First-principles data

formula & space group & system & theory & remark & result & experiment \\
\hline
Zn$_2$SeTe & P3m1, trigonal & - & PBE+D3(BJ) & - & calculated smallest direct gap 0.606 eV & ZnSe0.5Te0.5 (alloy, F-43m): band gap 2.3 eV \\
BaPSe$_3$ & P2$_1$/c, monoclinic & +1.6% uniaxial strain along [001] & GLLB-SC & doubtful & hole mass (harmonic mean over directions) 1.286 m_e & - \\
HfSnS2Se2 & - & sheet, +3% biaxial strain in its plane & hybrid DFT (HSE06) & - & calculated band gap 0.22 eV & - \\
bromine(III) fluoride (BrF$_3$) & Cmc2$_1$, orthorhombic & +3% uniaxial strain along [001] & r2SCAN+D3(BJ) & - & density 3.764 g/cm³; mean distance to the nearest neighbour 1.833 Å; longest distance from Br to its first shell of neighbours 1.807 Å & - \\
TiNbPb$_2$O$_6$ & P4/mmm, tetragonal & - & SevenNet-l3i5 (machine-learned potential) & - & lowest optical phonon at the zone centre (negative if imaginary) -39.24 cm⁻¹ & - \\
ZrHfPb$_2$O$_6$ & P4mm, tetragonal & +1.6% biaxial strain in the (110) plane, other dimensions held & HSE06@PBE & - & calculated band gap 3.23 eV & - \\
ZrSrBaGeO$_6$ & F$\bar{4}$3m, cubic & - & DFT (LDA) & doubtful: it includes the strain energy of another functional's geometry & energy of formation -3.21 eV/atom & - \\
Al$_3$As$_2$PO$_{12}$ & C2, monoclinic & +1.6% uniaxial strain along [001] & DFT-PBE & - & mean electron mass 0.65 m_e & - \\
low quartz (silicon dioxide) & - & +1.2% biaxial strain in the (10-10) plane & DFT-PBE & doubtful & strain normal to the (10-10) plane -0.199 % & - \\
In$_2$PAs & Pmn2$_1$, orthorhombic & +1% uniaxial strain along [100] & SevenNet-0+D3(BJ) (machine-learned potential) & - & energy relative to the unstrained cell 0.522 meV/atom; uniaxial stress, positive in tension 0.644 GPa & - \\
NbTaAsP & Imm2, orthorhombic & +2.4% biaxial strain in the (001) plane, other dimensions held & DFT-PBEsol & - & density of states within about 0.2 eV of the Fermi level 0.195 states/eV per atom & - \\
cobalt(II) chromite (CoCr$_2$O$_4$) & F$\bar{4}$3m, cubic & -1.5% biaxial strain in the (111) plane & DFT (r2SCAN) & - & net moment 0.86 μB/atom & unstrained CoCr2O4 (normal cubic spinel, Fd-3m): saturation moment per atom 0.01143 μB (single crystal, magnetometry) \\
Al3As2P & Cmc21 & - & DFT-PBEsol & - & volume 22.1 Å³/atom & - \\
MoSeTe & - & sheet, +1.5% biaxial strain in its plane & r2SCAN+rVV10 & doubtful & density of states within about 0.2 eV of the Fermi level 0.150 states/eV per atom & - \\
AuInO & P$\bar{4}$2m, tetragonal & - & DFT-PBEsol & - & volume 19.7 Å³/atom & - \\
InNbSr$_2$O$_6$ & Fm$\bar{3}$m, cubic & at 1.5 GPa & DFT (LDA) & - & calculated band gap 3.60 eV & - \\
NiCo$_6$Fe$_7$ & P2/m, monoclinic & - & DFT-PBE & - & volume 11.5 Å³/atom & - \\
antifluorite Rb2S & Fm-3m & - & DFT-PBEsol & - & lowest optical phonon at the zone centre (negative if imaginary) 82.24 cm⁻¹; mean electronic relative permittivity 3.267; long-wavelength refractive index (mean over directions) 1.807; birefringence (extraordinary less ordinary index) 0.000 & - \\
SnS2 & I4/m & - & HSE06@PBE & - & calculated band gap 1.14 eV & SnS2 (P-3m1): band gap 2.2 eV (298 K, direct) \\
Si$_2$GeSn & Cm, monoclinic & -1.2% uniaxial strain along [100] & DFT-PBE & - & volume 25.1 Å³/atom & - \\
body-centered tetragonal indium metal & - & - & PBE+D3(BJ) & - & volume 26.4 Å³/atom & volume 26.14 Å³/atom (diffraction) \\
Mg2SnSiN4 & I-4 & - & DFT-PBEsol & - & calculated band gap 2.04 eV & - \\
TiWO$_4$ & Cmmm, orthorhombic & - & LAK & - & density of states within about 0.2 eV of the Fermi level 0.584 states/eV per atom & - \\
zirconium cobalt trihydride (ZrCoH$_3$) & Cmcm, orthorhombic & no spin & DFT-PBEsol & doubtful: the k-mesh, or the interpolation on it, may be too coarse & lattice constant a 3.520 Å; lattice constant b 10.27 Å; lattice constant c 4.220 Å; density 6.668 g/cm³ & ZrCoH3 (Cmcm): a = 3.527, b = 10.463, c = 4.343 Å (powder, 298 K, diffraction, on the paper's own axes), density 6.5 g/cm³ \\
Mn$_2$Er$_2$Ge$_3$ & Cmcm, orthorhombic & - & DFT-PBE & - & lattice constant a 4.084 Å; lattice constant b 17.71 Å; lattice constant c 7.054 Å & - \\
zinc-blende tin monocarbide & - & - & PBE0 & - & calculated band gap 2.30 eV & - \\
MgCoMn4O8 & F222 & - & PBE+U & - & net moment 0.21 μB/atom & - \\
Cd4S2SeTe & P3m1 & - & Stillinger-Weber (force field) & - & shear modulus (Hill average) 30.44 GPa; Young's modulus (Hill average) 76.65 GPa; elastic constant C11 92.94 GPa; elastic constant C12 33.25 GPa; elastic constant C13 30.70 GPa; elastic constant C33 102.7 GPa & - \\
Ge3Si & R3m & - & B3LYP & - & calculated smallest direct gap 1.427 eV & - \\
beta-LiPb & Pm-3m & - & DFT-PBEsol & - & density of states within about 0.2 eV of the Fermi level 0.335 states/eV per atom; mean Fermi velocity 14.26 10⁵ m/s; shear modulus (Hill average) 14.49 GPa; Young's modulus (Hill average) 38.36 GPa; elastic constant C11 51.09 GPa; elastic constant C12 28.89 GPa & - \\
Bi & P4/nmm & - & DFT (r2SCAN) & doubtful & density of states within about 0.4 eV of the Fermi level 0.563 states/eV per atom & - \\
NiCd4 & I4/mmm & - & DFT-PBEsol & - & energy of formation 0.15 eV/atom & - \\